{"compound": "trigonal WMoS₃Se", "space_group": "P3m1, trigonal", "system": "-0.5% biaxial strain in the (0001) plane", "method": "LDA", "computed Eg (direct) [eV]": 1.204}
{"compound": "rock-salt AgBr", "space_group": "Fm-3m", "method": "GW (G0W0 from PBE)", "computed Eg (direct) [eV]": 3.959, "lab value": "AgBr (phase not stated): smallest direct gap 4.44 eV (4.2 K, exciton peak plus binding energy, optical absorption)"}
{"compound": "tetragonal CO₂", "space_group": "P4₂/mnm, tetragonal", "method": "HSE06", "computed Eg (direct) [eV]": 2.521}
{"compound": "alpha-BeCl₂", "system": "-1% biaxial strain in the (100) plane", "method": "r2SCAN+D3(BJ)", "computed Eg (direct) [eV]": 7.286}
{"compound": "rhombohedral InB₅N₆", "space_group": "R32, rhombohedral", "method": "optB88-vdW", "computed Eg (direct) [eV]": 3.256}
{"compound": "Mg4S2SeTe", "space_group": "P3m1", "method": "GW (G0W0 from PBE)", "computed Eg (direct) [eV]": 2.602}
{"compound": "monoclinic Y₃Sc₂In₃N₈", "space_group": "Cm, monoclinic", "system": "+3% biaxial strain in the (010) plane", "method": "r2SCAN", "computed Eg (direct) [eV]": 1.367}
{"compound": "trigonal Pb₃S₂Se", "space_group": "P3̄m1, trigonal", "method": "MS2", "computed Eg (direct) [eV]": 0.564}
{"compound": "cubic BN", "space_group": "F4̄3m, cubic", "system": "-1.5% uniaxial strain along [111]", "method": "GFN1-xTB (tight binding)", "computed Eg (direct) [eV]": 9.788, "lab value": "BN (hexagonal (h-BN), P63/mmc): smallest direct gap 6.45 eV (film, doped, 300 K, photocurrent excitation spectroscopy)"}
{"compound": "cubic BaTiO3", "space_group": "Pm-3m", "system": "-3% biaxial strain in the (001) plane", "method": "GW (G0W0 from PBE)", "computed Eg (direct) [eV]": 3.216, "lab value": "unstrained BaTiO3 (Pm-3m): band gap 3.41 eV (thermal gap from high-temperature equilibrium conductivity (above 600 C), conductivity minimum vs PO2)"}
{"compound": "monoclinic Cu₂PbO₂", "space_group": "C2/c, monoclinic", "method": "HSE06", "computed Eg (direct) [eV]": 1.708, "lab value": "band gap 1.7 eV (powder, optical measurement)"}
{"compound": "ReO3-type WO₃", "system": "+1.5% biaxial strain in the (110) plane", "method": "GW (G0W0 from PBE)", "computed Eg (direct) [eV]": 1.950, "lab value": "unstrained WO3 (P21/c): smallest direct gap 3.5 eV (direct optical gap, photoelectrochemical)"}
{"compound": "trigonal Se", "system": "+2% uniaxial strain along [0001]", "method": "r2SCAN+rVV10", "remark": "doubtful: it relaxed to a cell whose proportions differ from the given one's by over 8%", "computed Eg (direct) [eV]": 0.914, "lab value": "unstrained Se (P3221): smallest direct gap 1.95 eV (at an unstated temperature)"}
{"compound": "trigonal BaCa₂F₆", "space_group": "P3̄m1, trigonal", "system": "-1.6% biaxial strain in the (0001) plane", "method": "HSE06@PBE", "computed Eg (direct) [eV]": 8.918}
{"compound": "NaCl-type MgTe", "system": "at 3 GPa", "method": "r2SCAN+SOC", "computed Eg (direct) [eV]": 2.831, "lab value": "MgTe (F-43m) at ambient pressure: band gap 3.5 eV (quoted in the Experimental column of Table 1)"}
{"compound": "triclinic CHfSiO₆", "space_group": "P1, triclinic", "method": "r2SCAN", "computed Eg (direct) [eV]": 5.284}
{"compound": "monoclinic GeSiN₂O", "space_group": "Cc, monoclinic", "system": "-1% uniaxial strain along [010]", "method": "HSE06@PBE", "computed Eg (direct) [eV]": 5.457}
{"compound": "rhombohedral TiRuO₃", "space_group": "R3c, rhombohedral", "system": "-3% biaxial strain in the (0001) plane, other dimensions held", "method": "r2SCAN", "computed Eg (direct) [eV]": 0.550}
{"compound": "orthorhombic In₂AlAsSb₂", "space_group": "Imm2, orthorhombic", "system": "at 1.5 GPa", "method": "GLLB-SC", "computed Eg (direct) [eV]": 0.635}
{"compound": "LiI", "space_group": "Fm-3m", "method": "GLLB-SC", "computed Eg (direct) [eV]": 7.019, "lab value": "band gap 6.1 eV (rock salt, mostly low-temperature values)"}
{"compound": "cubic YAl₃N₄", "space_group": "Pm3̄m, cubic", "method": "PBE", "computed Eg (direct) [eV]": 1.377}
{"compound": "trigonal InGaAlP₃", "space_group": "P3m1, trigonal", "system": "+2.4% shear strain between [1-100] and [0001]", "method": "HSE06@PBE", "computed Eg (direct) [eV]": 1.731}
{"compound": "monoclinic HgZn₅Se₆", "space_group": "Pm, monoclinic", "system": "+2% biaxial strain in the (001) plane", "method": "mBJ", "computed Eg (direct) [eV]": 1.890}
{"compound": "PdPtSe₂S₂", "system": "sheet, +2.25% uniaxial strain along a shortest lattice vector", "method": "PBEsol", "computed Eg (direct) [eV]": 1.379}